DFT results

When 3C-GaP is calculated with DFT (PBEsol) (remark: without LO-TO splitting), the ω_max(Γ) is 355 1/cm. In the lab, it shows a highest zone-centre phonon of 367 cm⁻¹ (zinc blende, Raman spectroscopy).
We ran r2SCAN meta-GGA on an ultrathin sheet of CdF2 (+1.6% uniaxial strain along the shortest lattice vector) (remark: without LO-TO splitting) and found that its ω_max(Γ) is 322 1/cm.
When Au7Cu (space group C2/m) is calculated with EAM (force field) (remark: without LO-TO splitting), the ω_max(Γ) is 155 1/cm.
When YAlO3 (space group R-3c) (ε_biax = +1.5% in the (0001) plane) is calculated with DFT (PBEsol) (remark: without LO-TO splitting), the ω_max(Γ) is 734 1/cm.
When Ga3AlP3Sb (space group Amm2) is calculated with PET-MAD-S 1.6 (machine-learned potential) (remark: without LO-TO splitting), the ω_max(Γ) is 444 1/cm.
We ran r2SCAN meta-GGA on rock-salt TiN (space group Fm-3m) (remark: without LO-TO splitting) and found that its ω_max(Γ) is 525 1/cm.
When ZrGeO4 (space group Pmma) is calculated with SevenNet-0 (machine-learned potential) (remark: without LO-TO splitting), the ω_max(Γ) is 688 1/cm. In experiments on ZrGeO4 (I41/a), the highest zone-centre phonon is 802 cm⁻¹ (powder, Raman spectroscopy).
We ran PET-OMat-S (machine-learned potential) on AlScO3 (space group Pm-3m) (remark: without LO-TO splitting) and found that its ω_max(Γ) is 838 1/cm.
We ran DFT (PBE) on TiMoN2 (space group P-6m2) (at 3 GPa) (remark: without LO-TO splitting) and found that its ω_max(Γ) is 588 1/cm.
When rock-salt ScN (space group Fm-3m) is calculated with DFT (PBE) (remark: without LO-TO splitting), the ω_max(Γ) is 285 1/cm. In experiments on ScN (Fm-3m), the highest zone-centre phonon is 340.7 cm⁻¹ (film, spectroscopic ellipsometry).
We ran DFT (PBE) on B2NP (space group R3m) (ε_biax = +2% in the (0001) plane) (remark: without LO-TO splitting) and found that its ω_max(Γ) is 957 1/cm.
When L12 LuAl3 (ε_biax = +1% in the (001) plane) is calculated with DFT (PBEsol) (remark: without LO-TO splitting), the ω_max(Γ) is 284 1/cm.
When Ga (space group Cmce) (at 2 GPa) is calculated with PET-OMat-S (machine-learned potential) (remark: without LO-TO splitting), the ω_max(Γ) is 238 1/cm. Experiment gives Ga (Cmce) at ambient pressure a highest zone-centre phonon of 246 cm⁻¹ (Raman scattering).
When fluorite-type CoSi2 is calculated with DFT-LDA (remark: without LO-TO splitting), the ω_max(Γ) is 349 1/cm.
We ran DFT (PBE) on Sc2InGaO6 (space group R3) (remark: without LO-TO splitting) and found that its ω_max(Γ) is 616 1/cm.
When NaLaTa2O6 (space group P4/mmm) is calculated with SevenNet-l3i5 (machine-learned potential) (remark: without LO-TO splitting), the ω_max(Γ) is 675 1/cm.
When SrZrN2 (space group R-3m) is calculated with MACE-MPA-0 (machine-learned potential) (remark: without LO-TO splitting), the ω_max(Γ) is 557 1/cm.
When SrGeO3 (space group R32) (external pressure of 5 GPa) is calculated with MACE-MPA-0 (machine-learned potential) (remark: without LO-TO splitting), the ω_max(Γ) is 741 1/cm.
When GeSi3 (space group P-4m2) is calculated with DFT-LDA (remark: without LO-TO splitting), the ω_max(Γ) is 497 1/cm. In the lab, Si0.75Ge0.25 (diamond-type random alloy, Fd-3m) shows a highest zone-centre phonon of 502 cm⁻¹ (film, 300 K, Raman scattering).
We ran DFT-LDA on GeSiO4 (space group Cmmm) (under +3% shear between [001] and [010]) (remark: without LO-TO splitting) and found that its ω_max(Γ) is 895 1/cm.
We ran DFT (PBEsol) on Sr2HfO4 (space group I4/mmm) (at the lattice parameters of Sr2TiO4) (remark: without LO-TO splitting) and found that its ω_max(Γ) is 829 1/cm.
We ran GFN1-xTB (tight binding) on Ga3AlPAs3 (space group Pm) (remark: without LO-TO splitting) and found that its ω_max(Γ) is 379 1/cm.
We ran MACE-MPA-0 (machine-learned potential) on ScPb2NbO6 (space group Amm2) (remark: without LO-TO splitting) and found that its ω_max(Γ) is 696 1/cm.
We ran r2SCAN meta-GGA on AsNbO4 (space group P-1) (remark: without LO-TO splitting) and found that its ω_max(Γ) is 928 1/cm.
When SnSiO4 (space group C2/m) is calculated with MACE-MPA-0 (machine-learned potential) (remark: without LO-TO splitting), the ω_max(Γ) is 1090 1/cm.
We ran DFT-LDA on an ultrathin sheet of Bi2Se2Te (isotropic in-plane strain of -0.8%) (remark: without LO-TO splitting) and found that its ω_max(Γ) is 178 1/cm.
When beta-SrCN2 is calculated with MACE-MPA-0 (machine-learned potential) (remark: without LO-TO splitting), the ω_max(Γ) is 1985 1/cm.
When In2PSb (space group P-4m2) is calculated with DFT (PBEsol) (remark: without LO-TO splitting), the ω_max(Γ) is 275 1/cm.
When hexagonal CrSi2 is calculated with DFT-LDA (remark: without LO-TO splitting), the ω_max(Γ) is 488 1/cm. In experiments on it, the highest zone-centre phonon is 456 cm⁻¹ (the highest Raman-active mode, at 295 K, by Raman spectroscopy, on a single crystal).
We ran DFT (PBEsol) on an ultrathin sheet of Ge2P2Te (isotropic in-plane strain of -2.4%) (remark: without LO-TO splitting) and found that its ω_max(Γ) is 385 1/cm.
When zinc-blende InP is calculated with DFT (PBEsol) (remark: without LO-TO splitting), the ω_max(Γ) is 296 1/cm. Experimentally, InP (F-43m) has a highest zone-centre phonon of 305 cm⁻¹ (zinc blende, single crystal, 300 K, Raman scattering).
When CaF2-type NiSi2 (ε_biax = +0.75% in the (001) plane) is calculated with DFT (PBE) (remark: without LO-TO splitting), the ω_max(Γ) is 323 1/cm.